Calculated properties

Task: estimate the r2SCAN+rVV10 result for cubic HfMo₂O₈ (P2₁3).
Answer: calculated band gap 4.0 eV

Q: What does GW (G0W0 from r2SCAN) give for orthorhombic Ge₂Se₃ (Cmcm) (start: r²SCAN)?
A: The calculated band gap is 1.9 eV.
When Ge2Se3 (amorphous) is measured, the optical gap is 1.8 eV.

Task: estimate the r2SCANh result for tetragonal ZnGa₂SiAs₄ (I4̄2m).
Answer: calculated band gap 1.8 eV

Q: What does HSE06+D3 give for monoclinic Mg₂GeS₃ (P2₁/m)?
A: The calculated band gap is 0.8 eV.

Q: What does HSE06+D3 give for trigonal Cu₆Ge₂HI₇ (P3m1)?
A: The calculated band gap is 0.9 eV.

Task: estimate the DD-RSH-CAM with spin-orbit coupling result for hexagonal ZnTe (P6₄22).
Answer: calculated band gap 1.5 eV
In experiments on ZnTe (cubic, F-43m), the band gap is 2.28 eV (300 K, direct).

Task: estimate the G0W0 with spin-orbit coupling result for hexagonal AlNb₃O₆ (P6₃22).
Answer: calculated band gap 2.1 eV

Task: estimate the r2SCAN+rVV10 result for BiS2 (C2/m).
Answer: calculated band gap 1.1 eV
As measured, BiS2 (monoclinic high-pressure phase, C2/m) has a band gap of 1.1 eV (powder, UV-Vis-NIR spectroscopy).

Task: estimate the r2SCAN result for CaPr3Ni4 (P-6m2) (remark: 4f levels left out).
Answer: calculated band gap 0.0 eV

Task: estimate the HSE06 result for monoclinic Ba₂SbO₂(AsO₄) (Cc).
Answer: calculated band gap 3.7 eV

Q: What does r2SCAN give for L12 MnPt₃?
A: The calculated band gap is 0.0 eV.

Q: What does HSE06 give for cubic Rb₂PbUO₆ (Fm3̄m)?
A: The calculated band gap is 3.0 eV.

Task: estimate the r2SCAN result for trigonal ordered Ga₀.₅Al₀.₅SiAs (P3m1).
Answer: calculated band gap 1.2 eV

Task: estimate the HSE06 result for orthorhombic K₃Cu₃SeS₂ (Cmcm).
Answer: calculated band gap 1.6 eV

Q: What does HSE06 give for Na4Ga3Ge3O12Cl (P-43n)?
A: The calculated band gap is 5.5 eV.

Task: estimate the G0W0 from HSE06 with spin-orbit coupling result for monoclinic Th(TeO₃)₂ (P2₁/c) (start: HSE06).
Answer: calculated band gap 5.9 eV